crystal & space group & system & method & remark & result & experimental value \\
\hline
AgGaTe2 & I-42d & - & PET-OMAD-S (machine-learned potential) & - & bulk modulus B0 46 GPa & bulk modulus = 41.21 GPa (powder) \\
orthorhombic HfWO₄ & No. 65 & - & r²SCAN & - & unit-cell edge length a 6.764 Å; unit-cell parameter b 6.934 Å; unit cell dimension c 3.049 Å; crystal density 9.900 g/cm^3; ⟨dNN⟩ 2.031 Å; separation of the closest pair of atoms 2.004 Å & - \\
trigonal Ga₄Te₃S & No. 156 & Pb on the Ga site (Pb_Ga) (site 1 of 4), -2% biaxial strain in the (0001) plane, 1/16 doping & LDA & doubtful & M_tot per cell 0.000 μ_B; maximum atom-resolved spin moment 0.000 μ_B & - \\
In3GaAl3As7 & Cm & Ge substituting for As (site 3 of 7), 1 in 21 & PBEsol & doubtful & substitutional energy 1.24 eV & - \\